Within DFT (r2SCAN), Ga2AsBi (P-4m2, No. 115) ((110) biaxial strain, ε = -0.75%) is found to have a volume per atom of 26.9 Å3/atom.
the tungsten molybdenum oxide WMoO6 (P21, No. 4) ((001) biaxial strain, ε = -2%) was studied in SevenNet-0 (machine-learned potential), where its volume per atom equals 14.2 Å3/atom.
the strontium platinum germanide SrPtGe3 (I4mm, No. 107) was studied in DFT-LDA, where its volume per atom equals 19.7 Å3/atom.
the gallium aluminum nitride Ga3AlN4 (Pm, No. 6) (Pm ordering, 33% unlike pairs) was studied in SevenNet-0 (machine-learned potential), where its volume per atom equals 11.4 Å3/atom.
Within EAM (force field), intermetallic AlCu (P-1, No. 2) (uniaxially strained by +1% along [001]) is found to have a volume per atom of 13.5 Å3/atom. When unstrained AlCu (C2/m) is measured, the volume is 14.03 Å³/atom (diffraction).
the titanium selenide TiSe (Pnma, No. 62) (uniaxially strained by +2.4% along [100]) was studied in DFT (PBEsol), where its volume per atom equals 16.9 Å3/atom. When unstrained TiSe (Pnma) is measured, the volume is 17.56 Å³/atom (diffraction).
Within DFT-LDA, the titanium niobium silicide TiNbSi2 (Pmmm, No. 47) (uniaxially strained by -3% along [010]) is found to have a volume per atom of 14.5 Å3/atom.
intermetallic TiTaAl6 (P4/mmm, No. 123) was studied in EAM (force field), where its volume per atom equals 16.8 Å3/atom.
Within PET-OMat-S (machine-learned potential), the hafnium zirconium nitride HfZrN2 (P-6m2, No. 187) ((10-10) biaxial strain, ε = +1.5%) is found to have a volume per atom of 12.2 Å3/atom.
NbW3S7Se (P3m1) was studied in GFN1-xTB (tight binding), where its volume per atom equals 17.1 Å3/atom.
SnPN3 (Amm2, No. 38) was studied in DFT (PBE), where its volume per atom equals 14.1 Å3/atom.
Within DFT-LDA, the indium selenide In6Se7 (P21/m, No. 11) (at a pressure of 3 GPa) is found to have a volume per atom of 23.3 Å3/atom. Experimentally, In6Se7 (P21) at ambient pressure has a volume of 25.55 Å³/atom (diffraction).
the strontium zirconium ruthenium oxide Sr2ZrRuO6 (C2/m, No. 12) (uniaxially strained by -1.6% along [001]) was studied in DFT (PBE), where its volume per atom equals 13.2 Å3/atom.
Within DFT (PBE), Pb3HfNb2O9 (Cmmm) is found to have a volume per atom of 13.9 Å3/atom.
Within PET-OMat-S (machine-learned potential), TiFe (Pm-3m) (+2.4% biaxial strain in the (001) plane) is found to have a volume per atom of 13.3 Å3/atom. In the lab, unstrained TiFe (Pm-3m) shows a volume of 13.18 Å³/atom (diffraction).
Within DFT (PBEsol), the beryllium magnesium zinc oxide Be2MgZn2O5 (Cm, No. 8) ((001) biaxial strain, ε = +3%) is found to have a volume per atom of 9.7 Å3/atom.
Within PBE+D4, the calcium indium silicide CaIn2Si2 (P4mm, No. 99) (uniaxially strained by +1% along [001]) is found to have a volume per atom of 27.4 Å3/atom.
Within PET-OMat-S (machine-learned potential), the hafnium tantalum silicide HfTa2Si6 (C222, No. 21) ((010) biaxial strain, ε = +0.8%) is found to have a volume per atom of 15.4 Å3/atom.
the magnesium oxide MgO (F-43m, No. 216) was studied in PET-OMat-S (machine-learned potential), where its volume per atom equals 12.3 Å3/atom. Experimentally, MgO (Fm-3m) has a volume of 9.34 Å³/atom (diffraction).
spinel CdIn2O4 was studied in DFT (PBEsol), where its volume per atom equals 13.9 Å3/atom. When CdIn2O4 (Fd-3m) is measured, the volume is 13.75 Å³/atom (diffraction).
CuSbF4 (R-3m, No. 166) was studied in DFT (PBE), where its volume per atom equals 14.2 Å3/atom.
Within DFT-LDA, Ta3Ge2Si (P-3m1, No. 164) is found to have a volume per atom of 16.9 Å3/atom.
SnGeSi2O8 (Cmmm, No. 65) was studied in rigid-ion Morse (force field), where its volume per atom equals 9.5 Å3/atom.
Within DFT (PBE), the zirconium tantalum silicide ZrTaSi2 (Immm, No. 71) is found to have a volume per atom of 17.0 Å3/atom.